At the DFT (PBEsol) level, orthorhombic NaOH (P21/m starting geometry) shows a volume of 10.4 Å³/atom. In the lab, NaOH (P21/m) shows a volume of 10.98 Å³/atom (diffraction).
According to r2SCAN meta-GGA, B2NSb (P3m1) has a volume of 12.1 Å³/atom.
At the DFT (PBEsol) level, Cs2LiMnF6 (Fm-3m) shows a volume of 15.3 Å³/atom.
According to r²SCAN+rVV10, 1T-TiSe2 (P-3m1) has a volume of 22.1 Å³/atom. When it is measured, the volume is 21.80 Å³/atom (diffraction).
At the DFT (PBE) level, Ti4MoC5 (R-3m) shows a volume of 10.2 Å³/atom.
According to DFT (PBE), Rb2SrPbBr6 (P21/c) (-1.2% uniaxial strain along [100]) has a volume of 39.7 Å³/atom.
According to DFT (PBEsol), cubic perovskite CsPbCl3 has a volume of 35.5 Å³/atom. Experimentally, CsPbCl3 (Pm-3m) has a volume of 35.22 Å³/atom (diffraction).
According to DFT-LDA, orthorhombic MnMoO4 (Cmmm) (under biaxial strain of -0.5% in the (010) plane) has a volume of 9.6 Å³/atom. Measurements on unstrained MnMoO4 (C2/m) find a volume of 14.23 Å³/atom (diffraction).
At the MACE-MPA-0+D3(BJ) (machine-learned potential) level, hexagonal Cs2Zn3N2S (P6/mmm) shows a volume of 28.2 Å³/atom.
According to optB88-vdW, trigonal ZrSnS4 (P-3m1) has a volume of 23.0 Å³/atom.
At the MACE-MPA-0 (machine-learned potential) level, cubic BaTaO3 (Pm-3m) shows a volume of 14.1 Å³/atom.
At the DFT (PBE) level, InI (F-43m) shows a volume of 61.1 Å³/atom. When InI (Cmcm) is measured, the volume is 37.20 Å³/atom (diffraction).
According to DFT (PBEsol), CsCl-type ZnPd has a volume of 13.7 Å³/atom. When ZnPd (P4/mmm) is measured, the volume is 14.06 Å³/atom (diffraction).
According to r2SCAN meta-GGA, SOD-MgO has a volume of 14.4 Å³/atom. Measurements on MgO (Fm-3m) find a volume of 9.34 Å³/atom (296 K, diffraction).
According to DFT (PBE), monoclinic NaBiO2 (C2/c) has a volume of 16.2 Å³/atom. Experiment gives it a volume of 15.60 Å³/atom (diffraction).
According to r2SCAN meta-GGA, zinc-blende AlP has a volume of 20.5 Å³/atom.
According to DFT-LDA, orthorhombic ordered Sn0.5Ge0.5Se (Pmc2_1) (under biaxial strain of +0.5% in the (001) plane) has a volume of 23.9 Å³/atom.
According to PET-OMAD-S (machine-learned potential), ZrTi3O8 (C2/m) (at 12 GPa) has a volume of 10.3 Å³/atom.
According to PET-OMAD-S (machine-learned potential), fcc Ti has a volume of 16.7 Å³/atom. In experiments on Ti (P63/mmc), the volume is 17.64 Å³/atom (diffraction).
According to DFT (PBEsol), rhombohedral ordered CoGe0.25Si0.75 (R3) (under biaxial strain of -2% in the (10-10) plane) has a volume of 10.6 Å³/atom.
At the rVV10 level, monoclinic W2Mo2Se7Te (Cm) shows a volume of 22.1 Å³/atom.
According to DFT (PBEsol), monoclinic HfNb2TiC4 (C2/m) (under biaxial strain of +1.2% in the (001) plane) has a volume of 11.2 Å³/atom.
At the DFT (PBEsol) level, NbN (Fm-3m) (at 9 GPa) shows a volume of 10.2 Å³/atom. As measured, NbN (Fm-3m) at ambient pressure has a volume of 10.47 Å³/atom (diffraction).
According to PET-OMat-S (machine-learned potential), double perovskite Sr2AlSbO6 (+1.5% [110] uniaxial strain) has a volume of 12.2 Å³/atom.